Simulation summary

## orthorhombic ZrTiGe2Si2 (space group F222), +1.5% equibiaxial strain in (001)
PBE results
unit-cell edge length a: 5.146 Å
lattice constant b: 8.816 Å
cell parameter along the c axis: 8.899 Å
density: 5.602 g/cc
avg. NN distance rNN: 2.663 Å
shortest Si nearest-neighbour distance: 2.652 Å

## zinc blende GaAs
PBE results
volume per atom: 24.0 Å3/atom
experimental value: volume = 22.59 Å³/atom (diffraction)

## Mg2Zn3O5 (space group Cm), -1.2% biaxial strain in the (001) plane
PBEsol results
remark: doubtful
hole effective mass (harmonic mean over directions): 0.713 m_0

## ErNbC2 (space group R-3m)
PET-OMat-S (machine-learned potential) results
remark: without LO-TO splitting
highest optical phonon frequency at Γ: 646 1/cm

## rhombohedral Zr2Nb2MoC5 (space group R-3m), -1.5% equibiaxial strain in (11-20)
PBE results
cell parameter along the c axis: 38.62 Å
density: 7.565 g/cc
avg. NN distance rNN: 2.226 Å
shortest C nearest-neighbour distance: 2.190 Å
longest C bond length in the first coordination shell: 2.330 Å
lattice strain perpendicular to the (11-20) planes: 0.972 %

## PdPt3 (space group Pmmm)
BLYP results
calculated band-gap energy: 0.00 eV

## tetragonal Co2B (space group I4/mcm), at the lattice parameters of Mo2B
PBEsol results
average DOS within approximately ±0.2 eV of the Fermi level: 1.141 states/eV per atom
spin polarization P close to the Fermi level: -71.13 %
largest atomic spin magnetic moment: 1.419 μ_B
experimental value: unstrained Co2B (tetragonal CuAl2-type, I4/mcm): ordered moment = 0.8 μB (for Co)

## tetragonal LiBiZr2O6 (space group P4/mmm)
HSE06 results
calculated minimum vertical band gap: 3.727 eV